First-principles data

CoAu3Sn4 (space group P-3m1) | HSE06 | computed energy gap 0.00 eV
LuAsO3 (space group R3m) | HSE06 | G_VRH 26.04 GPa | Young's modulus (Voigt–Reuss–Hill average) 70.59 GPa | ν (Hill average) 0.355 | polycrystalline longitudinal sound velocity 4.426 km/s | vt (polycrystal) 2.096 km/s | Debye temperature derived from elastic moduli 274.7 K
trigonal niobium chromium aluminum boride Nb3CrAl2B2 (space group P3m1) | LDA | near-Fermi-level density of states (DOS, window half-width ≈ 0.2 eV) 0.442 states/eV per atom
tetragonal Hf2Ir2Co2InSn (space group P-4m2) | PBEsol | heat of formation -0.44 eV per atom
monoclinic gadolinium yttrium oxide GdYO4 (space group C2/m), C2/m site ordering, fraction of unlike pairs = 64% | MACE-MPA-0 (machine-learned potential) | compression modulus 150 GPa
cubic indium sulfide In3S4 (space group Fd-3m), uniaxial [001] strain of +0.5% | r2SCAN | atomic volume 24.1 Å³/atom [measured: unstrained In3S4 (Fd-3m): volume = 22.02 Å³/atom (diffraction)]
hexagonal La3Co2NiSn3 intermetallic (space group P-62m) | SG4 | near-Fermi-level density of states (DOS, window half-width ≈ 0.2 eV) 0.672 states/eV per atom
Co4N (space group Pm-3m), at 8 GPa | PBEsol | atomic volume 9.6 Å³/atom
rhombohedral ordered Mg0.25Hg0.75S0.5Se0.5 (space group R3m) | r2SCAN | heat of formation -0.40 eV per atom
triclinic zinc aluminum tin nitride ZnAl2SnN4 (space group P1) | r2SCAN (remark: doubtful) | directional harmonic mean hole mass ⟨1/mh*⟩⁻¹ 1.072 m0
C10H12Br2CuN4O2 (space group P-1), at 4 GPa | r2SCAN+D3(BJ) | atomic volume 8.9 Å³/atom [measured: C10H12Br2CuN4O2 (P-1) at ambient pressure: volume = 10.84 Å³/atom (123 K, diffraction)]
Be3ZnTe3S (space group Ima2) | r2SCAN | directional harmonic mean hole mass ⟨1/mh*⟩⁻¹ 0.329 m0 | total energy with respect to the R3m-ordered phase 3.564 meV/atom
CsCdCO3H (space group P-6m2) | PBEsol | average electron effective mass 0.32 m0
orthorhombic cobalt silicide Co5Si3 (space group Cmmm) | SevenNet-l3i5 (machine-learned potential) (remark: without LO-TO splitting) | top zone-centre optical mode 465 cm-1
FeIrN4 (space group P21212) | HSE06 | near-Fermi-level density of states (DOS, window half-width ≈ 0.4 eV) 0.144 states/eV per atom
tetragonal barium niobium tin oxide Ba2NbSnO6 (space group P4/mmm) | N12 | heat of formation -2.49 eV per atom